Calculated properties

| Compound | Symmetry | Case | Theory | Remark | Result | expt. |
|---|---|---|---|---|---|---|
| TaGe2 | I4/mmm | - | DFT-PBEsol | - | formation energy from the elements -0.27 eV per atom | - |
| InGa3Al2P6 (indium gallium aluminum phosphide) | No. 8 | - | DFT (r2SCAN) | - | volume 21.2 Å³ per atom | - |
| Li2O (lithium oxide) | No. 224 | - | GW (G₀W₀@PBE) | - | calculated minimum direct energy gap 5.007 eV | - |
| C1 Ga2 S1 | No. 156 | +3.6% isotropic strain within the (10-10) plane | DFT-PBEsol | - | unit-cell parameter c 6.355 Å; density 4.435 g/cc | - |
| Pb2TiSnO6 (lead titanium tin oxide) | No. 25 | - | DFT-PBEsol | - | calculated minimum direct energy gap 1.827 eV | - |
| MgMn4S6 (magnesium manganese sulfide) | No. 148 | under biaxial strain of -3.6% in the (0001) plane, other dimensions fixed | DFT-PBE | - | density of states within about 0.4 eV of the Fermi energy 0.597 states/eV per atom; spin polarisation in the vicinity of the Fermi level 0.28 %; highest spin moment of any atom 2.764 Bohr magnetons | - |
| Ti2HgN2 | P4mm | - | DFT (r2SCAN) | - | volume 16.5 Å³ per atom | - |
| LuYNi4Si4 (lutetium yttrium nickel silicide) | No. 12 | - | DFT-PBEsol | - | volume 14.3 Å³ per atom | - |
| Al6PAs3Sb2 | P3m1 | +0.8% biaxial strain in the (10-10) plane | HSE06@PBE | - | calculated bandgap energy 0.91 eV | - |
| Cu2ZnSnO4 | P4mm | - | PBE+D3(BJ) | - | volume 13.6 Å³ per atom | - |
| Ti2InN | P63/mmc | +1.5% uniaxial strain along [0001] | DFT (r2SCAN) | - | density of states within about 0.2 eV of the Fermi energy 0.503 states/eV per atom; E_strain 1.775 meV/atom; σ (uniaxial, tension positive) 2.957 GPa | - |
| CuAu-ordered InGaSb2 | - | - | SevenNet-0 (machine-learned potential) | without LO-TO splitting | maximum zone-center phonon frequency (no LO-TO splitting) 173 1/cm | - |
| Al2PSb | P-4m2 | - | DFT-PBE | - | volume 25.2 Å³ per atom | - |
| VHfTaC3 (vanadium hafnium tantalum carbide) | No. 164 | -1.6% [0001] uniaxial strain | rVV10 | - | density of states within about 0.4 eV of the Fermi energy 0.336 states/eV per atom | - |
| Hg2 O4 S1 | No. 13 | -3% isotropic strain within the (001) plane | r2SCAN+D3(BJ) | - | calculated bandgap energy 2.44 eV | - |
| CuTiO2 (copper titanium oxide) | No. 166 | - | WC | - | density of states within about 0.2 eV of the Fermi energy 0.561 states/eV per atom; average Fermi velocity 3.045 10⁵ m/s | - |
| C1 Si1 Sn1 Ta1 | No. 156 | - | DFT (r2SCAN) | - | density of states within about 0.4 eV of the Fermi energy 0.624 states/eV per atom | - |
| anti-K2NiF4-type Sr4Sb2O | - | - | PBE+D3(BJ) | - | calculated minimum direct energy gap 1.276 eV | - |
| BiCl3 (bismuth chloride) | - | sheet | PET-OMat-S (machine-learned potential) | without LO-TO splitting | maximum zone-center phonon frequency (no LO-TO splitting) 242 1/cm | - |
| GeSi5N8 | I-4 | -1.5% uniaxial strain along [110] | DFT (LDA) | - | E_strain 2.594 meV/atom; σ (uniaxial, tension positive) -5.495 GPa | - |
| Sn3BiSb5Te12 | - | sheet | r2SCAN+rVV10 | - | ionization energy 5.05 eV | - |
| intermetallic Mo2Co3Ni3 | No. 47 | using the Fe2Co3Ni3 cell parameters | DFT (r2SCAN) | - | calculated bandgap energy 0.00 eV | - |
| intermetallic LiNd2Co2 | No. 127 | - | DFT-PBE | - | volume 21.4 Å³ per atom | - |
| cubic BaPbO3 | - | - | DFT-PBE | - | volume 17.0 Å³ per atom | BaPbO3 (C2/m): volume 15.47 Å³/atom (diffraction) |